[HSE06 hybrid DFT] Cu2SiO4 (space group No. 122), +0.8% biaxial strain in the (001) plane: volume = 11.3 Å³/atom
[HSE12] W3Zn2CdGa6 (space group No. 69): volume = 15.2 Å³/atom
[MACE-MPA-0 (machine-learned potential)] AgCuIn4 (space group No. 123): volume = 23.6 Å³/atom
[rev-vdW-DF2] CsCl-type ruthenium monoaluminide, -1.2% uniaxial strain along [001]: volume = 13.3 Å³/atom [experiment: unstrained RuAl (Pm-3m): volume = 13.39 Å³/atom (diffraction)]
[PET-OMat-S (machine-learned potential)] Co2Al2Si (space group C2/m): volume = 13.0 Å³/atom
[PBEsol+D3(BJ)] SrAgSb (space group P63/mmc): volume = 25.8 Å³/atom [experiment: volume = 27.93 Å³/atom (diffraction)]
[r2SCAN+rVV10] ordered Sn0.4Ge0.6S0.4Se0.6 (space group No. 160), at 0.5 GPa: volume = 23.3 Å³/atom
[r2SCAN+D3(BJ)-ATM] cubic perovskite caesium magnesium chloride: volume = 25.8 Å³/atom
[r2SCAN meta-GGA] MgCaNi2P2 (space group No. 164): volume = 15.2 Å³/atom
[DFT (PBEsol)] MgInGa4O8 (space group No. 216): volume = 11.2 Å³/atom
[revPBE0] Ba3Au2Zn2As4 (space group No. 164): volume = 26.8 Å³/atom
[DFT (PBEsol)] Cs2PdTe2 (space group No. 71): volume = 37.1 Å³/atom
[optPBE-vdW] Cs2PdH4 (space group No. 136), +1.2% uniaxial strain along [001]: volume = 24.8 Å³/atom
[BEEF-vdW] Zn6S3Se2Te (space group No. 115): volume = 23.2 Å³/atom
[r2SCAN meta-GGA] LiYSeTe (space group No. 160): volume = 25.9 Å³/atom
[r2SCAN meta-GGA] Ba2CdWO6 (space group No. 87): volume = 14.7 Å³/atom